According to r²SCAN, Al2Mg2LiPTe4 (P21/c, #14) has a volume of 30 Å³/atom.
According to r²SCAN, Zn2Ru4Si3 (P4/mmm, #123) has a volume of 13 Å³/atom.
At the r2SCAN+rVV10 level, CrW2Mo2O15 (P-1) shows a volume of 13 Å³/atom.
According to GGA-PBEsol, Mg4MnRh6P6 (Im-3m) has a volume of 14 Å³/atom.
At the r²SCAN level, Pb2Al3Zr4C5 (R3m, #160) shows a volume of 16 Å³/atom.
According to r²SCAN, MnCoCa2Si2O10 (P-1, #2) has a volume of 11 Å³/atom.
According to r²SCAN, AcPdTl (Pnma) has a volume of 26 Å³/atom.
At the HSEsol level, YBiSc2B4O12 (P1, #1) shows a volume of 11 Å³/atom.
At the r²SCAN level, NiCaO3 (Pnma, #62) shows a volume of 10 Å³/atom.
According to HSE, CoLa2O4 (I4/mmm, #139) has a volume of 14 Å³/atom. In the lab, CoLa2O4 (Cmce) shows a volume of 13.50 Å³/atom (diffraction).
At the r²SCAN level, ThYSi2 (Cmcm, #63) shows a volume of 23 Å³/atom.
According to HSE, LaBO3 (Pnma, #62) has a volume of 12 Å³/atom. In the lab, it shows a volume of 12.52 Å³/atom (diffraction).
At the r²SCAN level, MnAl (Pnma) (no spin) shows a volume of 12 Å³/atom.
At the r2SCAN+rVV10 level, 1T'-TaTe2 shows a volume of 27 Å³/atom. In experiments on it, the volume is 26.32 Å³/atom (diffraction).
According to r²SCAN, Sr3VO5 (P4/ncc) has a volume of 16 Å³/atom.
At the r²SCAN level, GaTlO2 (R32, #155) shows a volume of 16 Å³/atom.